DFT results

DFT (LDA) run on Re3Mn3Sn2 (Pm) finished: ρ = 14.07 g cm⁻³, mean nearest-neighbour (NN) spacing = 2.512 angstrom, unit cell dimension a = 5.258 angstrom, lattice parameter b = 4.146 angstrom, c-axis lattice parameter = 5.385 angstrom, interaxial angle β in the conventional cell = 104.9 °
DFT-PBEsol run on PtNi₃GeSi₃ (Pm), uniaxially strained by +3% along [100] finished: volume = 13.0 A^3/atom
PET-OMat-S (machine-learned potential) run on cesium niobium aluminum boride Cs₃NbAl₂B₃ (P-62m) (remark: without LO-TO splitting) finished: highest-frequency Γ mode without LO–TO splitting = 565 cm^-1
DFT-PBEsol run on hafnium zirconium titanium oxide HfZrTi₂O₈ (Imm2) finished: me* = 1.23 m0
DFT-PBEsol run on cobalt tetraphosphide (Immm), under 6 GPa pressure finished: DOS within ~0.2 eV of EF = 0.501 states/eV per atom
PET-OMat-S (machine-learned potential) run on TaNbN2 (P3m1) finished: formation energy from the elements = -0.74 eV/atom
PET-OMat-S (machine-learned potential) run on Ga₄AlP₂Sb₃ (R3m) (remark: without LO-TO splitting) finished: highest-frequency Γ mode without LO–TO splitting = 337 cm^-1
EAM (force field) run on TiCoAgAl intermetallic (P4mm), (001) plane strained biaxially by -3.6% (remark: doubtful: it relaxed to a cell whose proportions differ from the given one's by over 8%; without LO-TO splitting) finished: highest-frequency Γ mode without LO–TO splitting = 281 cm^-1
DFT-PBEsol run on magnesium telluride (P6₃mc), uniaxially strained by +1% along [11-20] finished: computed bandgap = 2.33 eV [expt.: unstrained MgTe (phase not stated): band gap 3.5 eV (approximate value)]
SCAN run on barium calcium titanium oxide BaCaTi₂O₆ (P4/mmm) (remark: doubtful: it includes the strain energy of another functional's geometry) finished: formation energy from the elements = -3.47 eV/atom
DFT-PBEsol run on zirconium lead carbide ZrPb₃C₄ (Pm), under 3 GPa pressure finished: ρ = 9.779 g cm⁻³, mean nearest-neighbour (NN) spacing = 2.012 angstrom, mean distance between the Pb site and its first-shell neighbors = 2.510 angstrom
PET-OMat-S (machine-learned potential) run on tin mercury sulfide SnHgS₂ (P-6m2) (remark: doubtful: it includes the strain energy of another functional's geometry) finished: formation energy from the elements = -0.09 eV/atom
DFT-PBEsol run on phenacite-type trigermanium tetranitride, (0001) plane strained biaxially by +1.2% finished: average of the two in-plane principal stresses (tension taken as positive) = 4.812 GPa
DFT (r2SCAN) run on hcp copper finished: single-crystal elastic constant C13 = 99.72 GPa, single-crystal elastic constant C33 = 286.5 GPa, single-crystal elastic constant C44 = 46.79 GPa, isotropic Poisson ratio (VRH) = 0.343, vL (polycrystal) = 5.075 km/s, vt (polycrystal) = 2.482 km/s [expt.: Cu (Fm-3m): Poisson's ratio 0.35 (298 K), longitudinal speed of sound 4.62 km/s (ultrasonic); Cu (phase not stated): transverse speed of sound 2325 m/s, or 2.325 km/s (annealed, shear waves)]
DFT-PBE run on Ti2CuAl (P4/mmm) finished: magnetic moment = 0.27 Bohr magnetons per atom
PBE+U run on cesium cobalt titanium fluoride Cs₂Co₃TiF₁₂ (C2/m) finished: magnetic moment = 0.17 Bohr magnetons per atom
DFT-PBE run on MoSeTe (Pmmn) finished: hole effective mass mh* harmonically averaged over directions = 1.469 m0
DFT-PBE run on AgInSn intermetallic (Cm) (remark: doubtful) finished: ⟨vF⟩ = 10.05 10⁵ m/s
SevenNet-l3i5 (machine-learned potential) run on gadolinium iron cobalt germanide GdFeCoGe₂ (I-4m2) finished: incompressibility = 121 GPa
DFT-PBEsol run on Cd₃SeTe₂ (Imm2), (001)-plane biaxial strain: +2.25%, cell clamped out of plane finished: hole effective mass mh* harmonically averaged over directions = 0.110 m0, average of the two in-plane principal stresses (tension taken as positive) = 1.938 GPa
PET-MAD-S 1.6 (machine-learned potential) run on In4N3F3 (C2) finished: formation energy from the elements = -1.09 eV/atom
PBE+D3(BJ) run on gallium mononitride (P6₃/mmc) finished: orientationally averaged electronic relative permittivity εr,∞ = 9.322 [expt.: GaN (P63mc): electronic permittivity 5.5]
PET-OMAD-S (machine-learned potential) run on Zr₂Nb₃C₂N₃ (Cm), uniaxially strained by +4.5% along [100] finished: total energy per atom referenced to zero strain = 19.85 meV atom⁻¹, axial stress under uniaxial loading (tensile positive) = 12.52 GPa
DFT-PBEsol run on Zn₃PAs (Cmme) finished: DOS within ~0.2 eV of EF = 0.198 states/eV per atom